Compound, Space group, Case, Method, Remark, Result, measured
ordered AlP₀.₇₅As₀.₂₅, Cm, -, PBE, doubtful, effective mass of electrons 0.33 m₀, -
AgBiO₂, Pmc2₁, (001) plane strained biaxially by +1%, PET-OMAD-S+D3(BJ) (machine-learned potential), doubtful: it relaxed to a cell whose proportions differ from the given one's by over 8%, volume 14.5 A^3/atom, -
ordered Ge₀.₅Si₂.₅N₄, I4̄, (001) plane strained biaxially by -0.8%, PBEsol, -, (001) out-of-plane strain 0.896 %, -
2H-Se₂W, -, P = 6 GPa, PBE+D3(BJ), without LO-TO splitting, maximum zone-center phonon frequency (no LO-TO splitting) 317 cm-1, Se2W (P63/mmc) at ambient pressure: highest zone-centre phonon 310 cm⁻¹ (resonant Raman scattering)
Co₃NiSi₈, R3̄m, (0001) plane strained biaxially by +2%, PW91, -, calculated energy band gap 0.00 eV, -
ordered Ga₀.₁₂₅Al₀.₈₇₅N, P3m1, "under biaxial strain of -2.25% in the (0001) plane, other dimensions fixed", PBE, -, effective mass of electrons 0.34 m₀, -
BiKMn, P4/nmm, -, LDA, -, net magnetization 0.00 Bohr magnetons per atom, -
BiCuInZr, P4/nmm, (001) plane strained biaxially by -2%, MACE-MPA-0 (machine-learned potential), -, energy difference ΔE with respect to the unstrained lattice 7.834 meV atom⁻¹; ⟨σ∥⟩ (tension positive) -3.011 GPa, -
ordered CdSn₀.₅Si₀.₅N₂, Pc, -, MACE-MPA-0 (machine-learned potential), -, "Voigt–Reuss–Hill shear modulus 54.01 GPa; Young's modulus E in the Hill approximation 142.7 GPa; Poisson's ratio (Hill) 0.321; polycrystalline longitudinal sound velocity 5.704 km/s; speed of sound (shear waves, polycrystal) 2.930 km/s; Debye temperature derived from elastic moduli 404.3 K", -
B1 CV, -, (001) plane strained biaxially by +2%, rev-vdW-DF2, -, lowest ω_opt(Γ) (< 0 if imaginary) 489.3 cm-1, -
Ba4MgZr5O15, Cmmm, -, PBE, doubtful, hole eff. mass (directional harmonic avg.) 2.057 m₀, -
STe₂V₂, P6̄m2, "[11̄00], [112̄0] shear strain component = +1.8%", PBEsol, -, net magnetization 0.25 Bohr magnetons per atom, -
CdPbTe₂, P3m1, -, r2SCAN, -, formation energy per atom -0.40 eV per atom, -
rhombohedral In₂O₃, -, -, HSE06, -, calculated minimum direct band gap 2.764 eV, In2O3 (Ia-3): band gap 2.7 eV
MoSeTe, P6̄m2, -, r2SCAN, doubtful: it includes the strain energy of another functional's geometry, formation energy per atom -0.47 eV per atom, -
ordered AlSe₀.₇₅S₀.₂₅, P3m1, -, GW (G₀W₀@PBE), -, calculated minimum direct band gap 3.342 eV, -